DFT results

Hf2ReAl [Fm-3m]
functional: r2SCAN
volume: 18.0 Å³/atom

Sc2Hf4Al3 [P63/mcm]
functional: PBEsol
volume: 19.6 Å³/atom

YZrTe2 [P-3m1]
functional: r2SCAN+rVV10
volume: 26.4 Å³/atom

ZrW2AlC2 [P63/mmc]
functional: r2SCAN
volume: 13.1 Å³/atom

CaBe2N2 [I4/mcm]
functional: PBEsol
volume: 10.3 Å³/atom
experiment: volume = 10.64 Å³/atom (diffraction)

Ta4NiP [P4/nbm]
functional: r2SCAN
volume: 15.4 Å³/atom

LaSc26Bi13 [Amm2]
functional: r2SCAN+rVV10
volume: 24.9 Å³/atom

Ti3WO [Pm-3m]
functional: r2SCAN
volume: 13.9 Å³/atom